Calculated properties

- O22TaTi6V3 in P1, No. 1: r2SCAN+U with the gap of HSE06, with independent particles imaginary part of the film's refractive index at 248 nm 1.61, refractive index n of the film at 248 nm 2.93
- WMo2O6 in P-31m: r2SCAN+U calculated absorption onset relative to the band gap 0.16 eV, refractive-index anisotropy at 589 nm 0.023, refractive index at a wavelength of 589 nm 4.12
- A15 GeMo3: PBEsol calculated band gap E_g 0.0 eV; vs experimental value: band gap 0 eV (a metal, no gap)
- Hg2O4W in C2/c, No. 15, (22-1) face: r2SCAN γ_surf 0.3 J/m2
- AsGeInSn in Pmn2_1, No. 31, (101) face: r2SCAN+rVV10 γ_surf 0.9 J/m2
- As2CuGa3Te2 in P-4m2, No. 115: strained cells' levels (r2SCAN, without spin-orbit coupling) deformation potential constant E_1 for electrons 7.3 eV
- Ir3MgSb3TaV in Cm, No. 8: r2SCAN incompressibility 164 GPa
- C9CaN18Na12Sr2 in P-3m1, No. 164: r2SCAN atomic volume 13 Å^3/atom